Simulation summary

compound  space group  theory  formation energy [eV/atom]  measured
CuBSeS  Cc  r²SCANh  -0.35  -
MgSe (magnesium selenide)  P4/nmm  r²SCAN+rVV10  -1.32  MgSe (Fm-3m): formation enthalpy = -293 kJ/mol (powder, tabulated experimental enthalpy)
copper nickel molybdenum oxide Cu2Ni3Mo2O10  R-3m  r²SCAN+U  -1.40  -
CuCd2GaTe4  I-42m  r²SCAN+rVV10  -0.40  -
LiMg2InTe4  I-42m  r²SCAN+rVV10  -0.89  -
Zn2V2O7  P21/c  r2SCAN meta-GGA  -2.23  -
cobalt thorium nitride CoThN  P4_2/mmc  r2SCAN meta-GGA  -0.88  -
Ca-Pt compound Ca7Pt3  P6_3mc  r2SCAN meta-GGA  -0.73  -
radium lanthanum arsenide RaLa24As23  P4/nnc  r²SCAN+rVV10  -1.47  -
Al17O21N3  P1  r2SCAN meta-GGA  -3.01  -
Sc4Ag3Zn3  P4/mmm  r2SCAN meta-GGA  -0.31  -
Sn4Se9  P-3m1  r²SCAN+rVV10  -0.27  -